TiAgF6 [#2] (+1.5% biaxial strain in the (001) plane, other dimensions held) was studied in HISS (remark: without LO-TO splitting), where its highest optical phonon frequency at Γ equals 686 cm^-1.
Within r2SCAN, Ta3Mg [#123] is found to have a volume per atom of 18.6 Å^3/atom.
Within r2SCAN+rVV10, Sn3O2I2 [#12] (remark: without LO-TO splitting) is found to have a highest optical phonon frequency at Γ of 451 cm^-1.
Within r2SCAN, SnGe3Te4 [#221] is found to have a crystal density of 6.256 g/cm³, a mean nearest-neighbour (NN) spacing of 3.040 Å, a lattice parameter along the a axis of 6.081 Å, an average distance from Sn to its 6 nearest neighbors of 3.040 Å and an average distance from Ge to its 6 nearest neighbors of 3.040 Å.
Within PBEsol, Cd2Zn5Se7 [R3m] is found to have a lowest optical phonon frequency at Γ (imaginary shown as negative) of 23.40 cm^-1.
Within PBEsol, Li2S [#62] (-0.5% biaxial strain in the (100) plane) (remark: without LO-TO splitting) is found to have a highest optical phonon frequency at Γ of 478 cm^-1. When unstrained Li2S (Fm-3m) is measured, the highest zone-centre phonon is 373 cm⁻¹ (powder, Raman spectroscopy).
Li4Sr3SnGeN6 [#8] was studied in DD-r2SCANH, where its calculated bandgap energy equals 3.71 eV.
In3BN2P2 [P-4m2] was studied in r2SCAN, where its heat of formation equals -0.03 eV per atom.
Lu2SbTe [#123] was studied in r2SCAN, where its heat of formation equals -1.29 eV per atom.
In3Ga2Al2N7 [#119] was studied in PET-OMAD-S (machine-learned potential), where its volume per atom equals 12.7 Å^3/atom.
Cs3NaMoWO8 [#156] (-0.5% biaxial strain in the (0001) plane) was studied in r2SCAN+D3(BJ)-ATM, where its average high-frequency dielectric constant equals 2.739, its n∞ (orientational average) equals 1.655 and its optical birefringence (extraordinary minus ordinary) equals 0.031.
LiBeAs [#186] was studied in PET-MAD-S 1.6 (machine-learned potential), where its volume per atom equals 13.4 Å^3/atom. When LiBeAs (P4/nmm) is measured, the volume is 14.57 Å³/atom (diffraction).
Within HSE06, MgBeZn2Te4 [#160] (-2.4% biaxial strain in the (10-10) plane, other dimensions held) is found to have a mean nearest-neighbour (NN) spacing of 2.551 Å, a minimum first-shell coordination distance d_min of Te of 2.394 Å and a longest Te bond length in the first coordination shell of 2.741 Å.
WPt3 [I4/mmm] (at 5 GPa) was studied in HSE06, where its average DOS within approximately ±0.2 eV of the Fermi level equals 0.497 states/eV per atom and its average vF equals 5.599 10⁵ m/s.
Pt3Cd [#166] was studied in MS-PBEl, where its average DOS within approximately ±0.4 eV of the Fermi level equals 0.796 states/eV per atom.
Sn2Si2CGe3 [Amm2] (at 2 GPa) was studied in HSE12, where its average DOS within approximately ±0.2 eV of the Fermi level equals 0.057 states/eV per atom.
Within GW (G₀W₀@r2SCAN), AlTaO4 [#88] is found to have a calculated lowest direct band-gap energy E_dir of 5.482 eV.
CdHgTe2 [#160] was studied in PBEsol, where its volume per atom equals 34.3 Å^3/atom.
Within MACE-MPA-0 (machine-learned potential), La2AlSn [Amm2] is found to have a lowest optical phonon frequency at Γ (imaginary shown as negative) of 75.10 cm^-1.
Within LDA, PtCu [#221] is found to have an average DOS within approximately ±0.2 eV of the Fermi level of 1.225 states/eV per atom and an average vF of 3.065 10⁵ m/s.
PtAu5 [#12] (at 8 GPa) was studied in HSE06, where its calculated bandgap energy equals 0.00 eV.
MgAgAs-type ErPdSb was studied in HSE03, where its maximum site-projected spin moment equals 3.020 Bohr magnetons.
Within G0W0+BSE, KAlTe2 [#140] is found to have an index of refraction at 589 nm (excitons included) of 2.607.
Within PBEsol, MgZr3N [#47] (-3.6% biaxial strain in the (100) plane) is found to have a volume per atom of 17.6 Å^3/atom.